the RPA on the volume (on r2SCAN's orbitals) gives Cu$_{2}$MgSiTeSe$_{3}$ (Cm, monoclinic) an equilibrium volume V$_{0}$ within the random phase approximation (RPA) of 23.27 A^3/atom.
the RPA on the volume (on r2SCAN's orbitals) gives NaYO$_{2}$ (C2/c, monoclinic) an equilibrium volume V$_{0}$ within the random phase approximation (RPA) of 13.68 A^3/atom. Experimentally, it has a volume of 13.62 Å³/atom (diffraction).